Calculations on BiCu2SbS4 in #11 (+1.2% uniaxial strain along [010]) with GGA-PBE (remark: doubtful) yield an electron effective mass m* of 0.48 m_0.
Calculations on ordered AuGa0.5Al0.5O2 in #164 with SevenNet-l3i5 (machine-learned potential) yield a B0 of 168 GPa.
Calculations on YPb2TaO6 in Amm2 (+4.5% uniaxial strain along [010]) with GGA-PBE (remark: without LO-TO splitting) yield a highest optical phonon frequency at Γ of 781 cm-1.
With GGA-PBE, we obtain for CuK2F4 in #14 a magnetic moment of 0.14 μ_B/atom.
With MACE-MPA-0 (machine-learned potential), we obtain for ordered MnS0.25Se0.25Te0.5 in #160 (remark: without LO-TO splitting) a highest optical phonon frequency at Γ of 251 cm-1.
Calculations on 4H-SiC (+2.4% uniaxial strain along [1-100]) with PW91 yield a V/N of 10.7 Å3/atom. Experiment gives unstrained SiC (R3m) a volume of 10.36 Å³/atom (diffraction).
With DFT-LDA, we obtain for alpha-Sr3P2O8 (-0.8% biaxial strain in the (0001) plane) (remark: without LO-TO splitting) a highest optical phonon frequency at Γ of 1058 cm-1. When unstrained Sr3P2O8 (R-3m) is measured, the highest zone-centre phonon is 1071 cm⁻¹ (powder, Raman).
Calculations on ordered In0.5Ga0.5N in #8 (+2.4% biaxial strain in the (010) plane) with GFN1-xTB (tight binding) yield a V/N of 15.3 Å3/atom.
Calculations on CoCu2Ni in Cm (on the lattice of CoPt2Ni) with optB88-vdW yield an average DOS within approximately ±0.2 eV of the Fermi level of 1.132 states/eV per atom, an average vF of 2.282 10⁵ m/s, a spin polarization around the Fermi energy of -65.54 % and a maximum local spin moment of 1.756 Bohr magnetons.
With PW91, we obtain for a sheet of MoReSe4 an average DOS within approximately ±0.2 eV of the Fermi level of 0.425 states/eV per atom.
With r2SCAN meta-GGA, we obtain for CoPtCu4 in R-3m an average DOS within approximately ±0.2 eV of the Fermi level of 0.427 states/eV per atom, a spin polarization around the Fermi energy of -12.23 % and a maximum local spin moment of 1.934 Bohr magnetons.
Calculations on Mn2BaSb2 in #139 with GGA-PBEsol (remark: not the ground state) yield a cell length a of 4.441 Å, a c-axis length of 12.53 Å, a ρ of 6.595 g/cm³ and an average nearest-neighbor distance of 2.830 Å. When it is measured, a = 4.397, c = 14.33 Å (tetragonal ThCr2Si2-type, single crystal, 300 K, single-crystal XRD).
Calculations on rock salt KCl in #225 (-3.6% biaxial strain in the (001) plane, other dimensions held) with GW (G0W0@PBE) yield a computed band gap of 8.06 eV. Experimentally, unstrained KCl (Fm-3m) has a band gap of 8.5 eV.
Calculations on Ni2ZnNb2O8 in C2/c with r2SCAN meta-GGA yield a magnetic moment of 0.00 μ_B/atom.
With rev-vdW-DF2, we obtain for TiZrTe4 in P2/m a smallest first-neighbour distance of titanium of 2.790 Å and a maximum distance from Ti to its first-shell neighbors of 2.808 Å.
With SCAN, we obtain for an ultrathin sheet of C (-0.8% biaxial strain in its plane) (remark: doubtful) a workfunction of 4.16 eV.